First-principles data

We ran HSE06 on CsAuSe2 (P4/mbm) (at 1.5 GPa) and found that its volumetric strain is -6.770 %.
When intermetallic Nb3Ru4In (R-3m, #166) is calculated with HSE03, the bulk modulus B is 239 GPa.
When intermetallic WFe2Ni (P4/mmm, #123) ((001) in-plane biaxial strain of +0.8%) is calculated with PBEsol+SOC, the total magnetic moment per atom is 0.41 Bohr magnetons per atom.
We ran PET-MAD-S 1.6 (machine-learned potential) on Sr2MgPd4Sb3 (P-4m2) and found that its c44 is 22.47 GPa, its Poisson's ratio (Voigt–Reuss–Hill average) is 0.353, its v_L (polycrystal) is 3.899 km s⁻¹, its shear sound speed (polycrystalline) is 1.856 km s⁻¹ and its θ_D from elastic constants is 219.4 K.
When InBSbAs (Pmm2) is calculated with PET-OMat-S (machine-learned potential), the Voigt–Reuss–Hill shear modulus is 19.72 GPa, the Hill Young's modulus E_H is 53.54 GPa, the Poisson's ratio (Voigt–Reuss–Hill average) is 0.357, the H_V (empirical estimate) is 2.978 GPa, the v_L (polycrystal) is 3.947 km s⁻¹ and the shear sound speed (polycrystalline) is 1.860 km s⁻¹.
When intermetallic Nb4Ta3Mo2 (P-3m1, #164) is calculated with r2SCAN, the ΔH_f is -0.04 eV/atom.
When BeMnS2 (I-42d) is calculated with WC, the total magnetic moment per atom is 0.00 Bohr magnetons per atom.
When titanium rhenium arsenide (TiReAs2) (Pmc21, #26) is calculated with r2SCAN, the D(E) averaged from about 0.2 eV below to about 0.2 eV above E_F is 0.491 states/eV per atom.
We ran MS-PBEl on InB6N4Sb3 (Imm2) and found that its computed bandgap energy is 0.00 eV.
When Al1 Au2 B1 O4 (I-4, #82) is calculated with r2SCAN, the ΔH_f is -1.55 eV/atom.
We ran MS-B86bl on intermetallic Mn2CoPt2Pd3 (Amm2, #38) and found that its total magnetic moment per atom is 1.39 Bohr magnetons per atom.
Experimentally, unstrained RbF (Fm-3m) has a highest zone-centre phonon of 156 cm⁻¹ (far-infrared reflection). We ran PBEsol on B1 RbF ([110] axis strained uniaxially by +2%) (remark: without LO-TO splitting) and found that its top zone-centre optical mode is 151 cm^-1.
We ran HSE06 on ruthenium nickel fluoride (RuNiF6) (R-3, #148) and found that its total magnetic moment per atom is 0.50 Bohr magnetons per atom.
We ran MACE-MPA-0+D3(BJ) (machine-learned potential) on COS (R3m) and found that its volume is 23.2 Å3/atom.
When C14 Laves phase TaCo2 ([11-20] axis strained uniaxially by +3%) is calculated with PBEsol+DMFT, the largest paramagnetic-state d-shell local moment at long times is 0.317 Bohr magnetons, the max. instantaneous d moment is 1.499 Bohr magnetons and the quasiparticle mass renormalisation is 1.384.
When LiCoCl3 (Cmc21) (spins alternating (001) planes) is calculated with HSE06+D3(BJ), the computed smallest valence-to-conduction band gap at the same k-point is 4.201 eV and the maximum spin magnetic moment on a single atom is 2.645 Bohr magnetons.
When W2Se3Te (P3m1) (on the lattice of Ti2Se3Te) is calculated with r2SCAN+rVV10, the average nearest-neighbor distance is 2.613 angstrom and the ⟨d_NN⟩ (W site, 6-fold coordination) is 2.626 angstrom.
We ran PBEsol on Cd5 S2 Se3 Sn1 Te1 (Cm, #8) (shear strain of +4.5% between the [010] and [100] directions) and found that its D(E) averaged from about 0.4 eV below to about 0.4 eV above E_F is 0.109 states/eV per atom, its strain energy is 5.085 meV atom⁻¹ and its shear stress τ is 1.565 GPa.
We ran rev-vdW-DF2 on zirconium sulfide (ZrS2) (P63mc, #186) ((0001) in-plane biaxial strain of -0.5%) and found that its electron effective mass m* is 0.64 m_0.
We ran rSCAN on double perovskite Ba2LuRuO6 (input structure in space group R-3) (remark: not the ground state; doubtful: it includes the strain energy of another functional's geometry) and found that its energy difference ΔE with respect to the Fm-3m phase is -0.01 meV atom⁻¹.
When Hg2Cd3S4Se (I-4m2) is calculated with r2SCAN, the electron effective mass m* is 0.08 m_0.
We ran SCAN on B8 BeTe (pressure: 20 GPa) and found that its D(E) averaged from about 0.2 eV below to about 0.2 eV above E_F is 0.151 states/eV per atom and its mean magnitude of the group velocity on the Fermi surface is 7.661 10⁵ m/s.
When lanthanum iron germanide (LaFe3Ge2) (P63/mmc, #194) (ferromagnetic) is calculated with PBEsol, the total magnetic moment per atom is 0.73 Bohr magnetons per atom.
We ran SCAN+rVV10 on Ba1 Nb1 O6 Sr1 Ta1 (F-43m, #216) and found that its volume is 13.3 Å3/atom.